First-principles data

Cd2SSe (P4/mmm) (-1.6% uniaxial strain along [001]) was studied in HSEsol (remark: doubtful: the step to a band edge, which was taken from another method's bands, may not hold here), where its theoretical smallest direct gap equals 1.355 eV.
Within HSE06@PBE, perovskite CsCdF₃ (ε_biax = -1% in the (001) plane) is found to have a theoretical smallest direct gap of 6.796 eV.
Within LDA, Ge₅Si₃ (No. 156) (remark: doubtful: the gap is so narrow that the bands may be crossed or inverted) is found to have a theoretical smallest direct gap of 0.086 eV.
InGa₂Al₃P₆ (No. 6) (ε_biax = +1% in the (010) plane) was studied in PBEsol, where its theoretical smallest direct gap equals 1.337 eV.
Pb₂AlNbO₆ (No. 123) (ε_biax = -1% in the (001) plane) was studied in HSE06@PBE, where its theoretical smallest direct gap equals 2.536 eV.
Within HSE06, B₂NP (No. 187) is found to have a theoretical smallest direct gap of 0.799 eV.
2H-SiC (-3% [1-100] uniaxial strain) was studied in HSE06@PBE, where its theoretical smallest direct gap equals 5.044 eV. When unstrained SiC (cubic, F-43m) is measured, the smallest direct gap is 6.0 eV (300 K).
InGaN₂ (No. 26) (+1.5% [010] uniaxial strain) was studied in HSE06@PBE, where its theoretical smallest direct gap equals 1.514 eV. In experiments on In0.5Ga0.5N (alloy, wurtzite, P63mc), the band gap is 1.75 eV (film, 295 K, optical absorption).
Within r2SCAN, Ca₂ZnO₂Cl₂ (No. 139) (under an applied pressure of 5 GPa) is found to have a theoretical smallest direct gap of 3.668 eV.
Within PBEsol, Ga₇P₄Sb₃ (No. 8) (Cm atomic arrangement with 57% mixed pairs) is found to have a theoretical smallest direct gap of 0.243 eV.
Within B3LYP, Mg₃STe₂ (No. 119) is found to have a theoretical smallest direct gap of 3.326 eV.
Within HSE06@PBE, GaAlAs₂ (No. 156) is found to have a theoretical smallest direct gap of 1.461 eV.
Within LDA, zinc-blende MgSe is found to have a theoretical smallest direct gap of 2.325 eV. Measurements on MgSe (F-43m) find a band gap of 4.05 eV (zinc blende, 300 K).
MgSnN₂ (No. 156) (under an applied pressure of 10 GPa) was studied in HSE06, where its theoretical smallest direct gap equals 1.057 eV. In the lab, MgSnN2 (alloy, Fm-3m) at ambient pressure shows a band gap of 2.3 eV.
Ga2AlAs3 (P3m1) was studied in PBE, where its theoretical smallest direct gap equals 0.525 eV.
Within HSE06@PBE, MoSeTe (No. 160) (ε_biax = +1.2% in the (0001) plane) is found to have a theoretical smallest direct gap of 1.822 eV.